Simulation summary

With SCAN+rVV10, we obtain for MgY3N in Pm-3m a density of states within about 0.2 eV of the Fermi level of 1.029 states/eV per atom.
With DFT-r2SCAN, we obtain for In2 Na2 Se3 Te1 in C2 (at the lattice parameters of Ag₂In₂TeSe₃) a calculated smallest direct gap of 2.062 eV.
Calculations on Au1 Ga1 Te2 in I4̄2d (uniaxial strain ∥ [110]: +1.2%) with DFT (LDA) yield a volume of 28.7 Å³ per atom.
Calculations on Mg4SSeTe2 in Cm with DFT-HSE06 yield a formation energy of -1.22 eV per atom.
Measurements on Fe1 S1 (P-62c) find a volume of 15.10 Å³/atom (diffraction). Calculations on Fe1 S1 in P6₃/mmc with DFT-HSE06 yield a volume of 13.1 Å³ per atom.
Calculations on K1 La1 O6 Si2 in Fm3̄m with DFT-PBEsol yield a volume of 9.7 Å³ per atom.
Calculations on Pt2Au3 in R-3m (+2% biaxial strain in the (0001) plane) with DFT-HSE06 (remark: doubtful) yield an energy relative to the unstrained cell of 12.14 meV/atom.
With DFT-r2SCAN, we obtain for Au2 Mg1 S1 Se3 Si1 in Cm a volume of 23.8 Å³ per atom.
With r2SCAN+D4, we obtain for In1 P1 S1 Te3 in P1 (remark: doubtful) a mean electronic relative permittivity of 8.924 and a long-wavelength refractive index (mean over directions) of 2.987.
With DFT-r2SCAN, we obtain for Hf1 N4 Nb2 Ta1 in P3m1 (at the lattice parameters of HfNb₂VN₄) a resistivity at 300 K of 28.2 μΩ cm.
Calculations on Ag1 In1 Sb2 in Pmm2 with optB88-vdW (remark: doubtful: it includes the strain energy of another functional's geometry) yield a formation energy of 0.18 eV per atom.
Calculations on CoGe2 in Cmce with CHGNet 0.3.0 (machine-learned potential) yield a volume of 14.7 Å³ per atom.
With rVV10, we obtain for Te1 V2 in P4/nmm a formation energy of -0.09 eV per atom.
Calculations on Mg3 S1 Te2 in Cc ((001) in-plane biaxial strain of -1.5%) with DFT (LDA) yield a calculated smallest direct gap of 2.336 eV.
With WC, we obtain for YAg2Zn2 in I4/mmm (+1.2% biaxial strain in the (110) plane) a density of states within about 0.2 eV of the Fermi level of 0.532 states/eV per atom, an energy relative to the unstrained cell of 3.057 meV/atom and a mean in-plane stress, positive in tension of 2.074 GPa.
With r2SCAN+D3(BJ)-ATM, we obtain for Al4 Ge1 Hf1 O10 in Amm2 (at p = 10 GPa) a volume of 9.9 Å³ per atom.
Calculations on Ag1 Hg2 In1 S1 Se3 in Cm with DFT-r2SCAN yield a lowest optical phonon at the zone centre (negative if imaginary) of 20.43 cm⁻¹.
Calculations on Mg1 Sn1 Te1 in F4̄3m (at the lattice parameters of MgPtTe) with DFT-r2SCAN yield a calculated band gap of 0.00 eV.
With DFT-PBEsol, we obtain for Sn4 Te5 Zn1 in I4 a density of 6.637 g/cm³, a mean distance to the nearest neighbour of 2.926 Å, a lattice constant a of 9.707 Å, a lattice constant c of 6.258 Å and a mean distance from the Zn site to its 5 nearest neighbours of 2.860 Å.
Calculations on Cu1 Pt2 in I4/mmm with PET-OMat-S (machine-learned potential) yield a volume of 14.4 Å³ per atom.
With TASK, we obtain for Ag1 In1 Mg2 S4 in I4̄2m a hole mass (harmonic mean over directions) of 0.794 m_e.
With revM11, we obtain for Bi2 Ca1 O6 Zr1 in R3 (at p = 6 GPa) a calculated band gap of 9.21 eV.
With LDA (VWN), we obtain for Br1 Cl1 Lu1 Sc1 Te2 in Pmm2 a calculated band gap of 0.48 eV.
Calculations on Ag1 La1 Zn2 in R3̄m with HISS+SOC yield a density of states within about 0.2 eV of the Fermi level of 0.723 states/eV per atom and a mean Fermi velocity of 5.199 10⁵ m/s.
With DFT-r2SCAN, we obtain for Ca1 O1 Te1 Zn1 in P6₃mc (at the lattice parameters of SrZnOTe) a mean distance to the nearest neighbour of 2.242 Å and a mean distance from the Ca site to its 3 nearest neighbours of 2.457 Å.
With DFT-r2SCAN, we obtain for In3 Ti1 in I4/mmm a formation energy of -0.13 eV per atom.
With DFT-PBEsol, we obtain for Br6 Cd1 Ge1 in R3̄ (remark: doubtful) a mean electronic relative permittivity of 6.891 and a long-wavelength refractive index (mean over directions) of 2.625.
Calculations on K1 Li1 Mg1 Se2 in I4̄m2 with DFT-HSE06 yield a calculated smallest direct gap of 3.631 eV.
Calculations on Ru3 Si2 in P3̄m1 with PET-OMAD-S (machine-learned potential) (remark: without LO-TO splitting) yield a highest zone-center phonon frequency of 386 cm⁻¹.
Calculations on Au1 Cd1 Ge2 La1 in I4̄m2 with r2SCAN+D3(BJ)-ATM yield a density of states within about 0.2 eV of the Fermi level of 0.459 states/eV per atom.
With DFT-PBEsol, we obtain for Cd2 Fe3 Si1 in R3̄m (+2.4% (0001) biaxial strain, out-of-plane dimension fixed) a net magnetic moment of 1.02 μB per atom.
With DFT-r2SCAN, we obtain for Ba1 Ca4 O5 in C2/m (at the lattice parameters of BaSr₄O₅) a mean distance to the nearest neighbour of 2.414 Å and a mean distance from the Ca site to its 6 nearest neighbours of 2.585 Å.